Formula & Symmetry & Case & observed & Functional & Remark & Volume [Å³ per atom] \\
\hline
Cu$_{5}$Ca & P6/mmm, #191 & - & - & GGA-PBEsol & - & 14.6 \\
ordered TiSi$_{0.5}$Ge$_{0.5}$ & Pmmm, #47 & at 10 GPa & - & r2SCAN meta-GGA & - & 14.2 \\
TiWO$_{4}$ & C2/m, #12 & -0.5% biaxial strain in the (001) plane & - & MACE-MPA-0 (machine-learned potential) & - & 12.6 \\
Al$_{2}$CuNi & P4mm, #99 & - & - & BLYP & - & 13.8 \\
AlFeLa$_{2}$O$_{6}$ & P4/mmm, #123 & - & - & SevenNet-0 (machine-learned potential) & - & 11.7 \\
ZrHfGe$_{2}$O$_{8}$ & Cm, #8 & - & - & GGA-PBEsol & - & 12.7 \\
MgGeO2 & P4/nmm & - & - & vdW-DF-cx & - & 15.6 \\
Ni$_{2}$CoSi$_{6}$ & I4/mmm, #139 & - & - & DFT-LDA & - & 12.5 \\
ordered Sn$_{0.625}$Ge$_{0.375}$O & Imm2, #44 & +0.75% biaxial strain in the (001) plane & - & r2SCAN+rVV10 & - & 16.1 \\
ordered W$_{0.5}$Mo$_{0.5}$Te$_{2}$ & P$\bar{6}$m2, #187 & -0.8% biaxial strain in the (0001) plane & - & rev-vdW-DF2 & - & 25.1 \\
CdHgTe2 & P3m1 & P3m1 order with 38% unlike pairs & - & PET-MAD-S 1.6 (machine-learned potential) & - & 35.4 \\
Ga$_{2}$NiO$_{4}$ & I4/mmm, #139 & - & - & GGA-PBEsol & doubtful & 10.2 \\
NbSrO$_{2}$Se & P4/mmm, #123 & - & - & DFT-LDA & - & 16.7 \\
AlIn$_{2}$P$_{2}$As & P3m1, #156 & - & - & BLYP & - & 27.0 \\
RbSrLaTeO6 & F-43m & -0.8% biaxial strain in the (111) plane & - & GGA-PBE & doubtful: the cells may differ in a second way, such as a distortion that only some of them made, so their differences needn't come from the stated change & 16.3 \\
In5PAs4 & R3m & - & - & PBE+D4 & - & 28.2 \\
GePbCSn & R3m, #160 & - & - & GGA-PBEsol & - & 22.1 \\
SnPb$_{4}$Se$_{5}$ & I4/mmm, #139 & -1% biaxial strain in the (001) plane & - & LAK & - & 30.4 \\
V$_{3}$Cu$_{2}$S$_{6}$Te & P$\bar{6}$2m, #189 & - & - & DFT-LDA & - & 15.6 \\
ordered Mg$_{0.5}$Zn$_{0.5}$O & P$\bar{6}$m2, #187 & - & - & GGA-PBEsol & - & 11.2 \\
body-centered cubic Ba & - & - & volume = 63.44 Å³/atom (300 K, diffraction) & PET-OMAD-S (machine-learned potential) & - & 58.4 \\
ordered Mo$_{0.75}$W$_{0.25}$S$_{2}$ & Imm2, #44 & +0.5% biaxial strain in the (010) plane & - & PBE+D3(BJ) & - & 17.4 \\
Mo$_{4}$NbEr & F$\bar{4}$3m, #216 & -2% uniaxial strain along [110] & - & SevenNet-l3i5 (machine-learned potential) & - & 18.1 \\
SnCdS$_{2}$ & P4mm, #99 & - & - & rVV10 & - & 25.7 \\